Simulation summary

DFT-HSE06 gives monoclinic Zn$_3$Ag$_7$ (C2/m) (under biaxial strain of -3% in the (001) plane, other dimensions fixed) a density of states within about 0.2 eV of the Fermi level of 0.214 states/eV per atom, an energy relative to the unstrained cell of 20.95 meV/atom and a mean in-plane stress, positive in tension of -7.239 GPa.
PET-MAD-S 1.6 (machine-learned potential) predicts that monoclinic Ga$_2$B$_3$N$_5$ (Cm) has a volume of 8 Å³ per atom.
PET-OMat-S (machine-learned potential) predicts that orthorhombic InAlCu$_4$Sc$_6$ (Pmmm) has an energy relative to the I4/mmm order of -3.232 meV/atom.
DFT-r2SCAN gives CsScH2P2O8 (P21/c) (+4.5% uniaxial strain along [100], other dimensions held) a computed smallest direct gap of 5.351 eV.
r2SCAN+rVV10 predicts that orthorhombic Ti$_{12}$CO$_3$N$_2$ (Cmm2) has a density of states within about 0.4 eV of the Fermi level of 0.511 states/eV per atom.
HISS predicts that Cs2PuCl6 (P-3m1) has a volume of 33 Å³ per atom. In the lab, it shows a volume of 32.26 Å³/atom (diffraction).
DFT-r2SCAN gives tetragonal Ni$_3$VSe$_4$ (P-42m) (under biaxial strain of -1% in the (001) plane) a volume of 19 Å³ per atom.
DFT-r2SCAN gives monoclinic AuPt$_3$Hf$_4$ (Pm) a density of states within about 0.2 eV of the Fermi level of 0.450 states/eV per atom.
PET-OMAD-S (machine-learned potential) predicts that tetragonal CdSrK$_2$Sb$_2$ (P-4m2) has a lowest optical phonon at the zone centre (negative if imaginary) of 56.56 cm⁻¹.
DFT-r2SCAN predicts that tetragonal Pb$_3$InAg$_4$Ba$_2$ (P-4m2) has an energy of formation of -0.3 eV per atom.
DFT-HSE06 predicts that monoclinic Co$_3$WMn (Cc) (in the TaWCo$_3$ lattice) has a net moment of 1.6 μB per atom.
BEEF-vdW predicts that CuNiO2 (C2/m) (spins parallel) has a density of states within about 0.4 eV of the Fermi level of 0.317 states/eV per atom, a spin polarisation near the Fermi level of 58.01 % and a largest spin moment on one atom of 1.263 μB.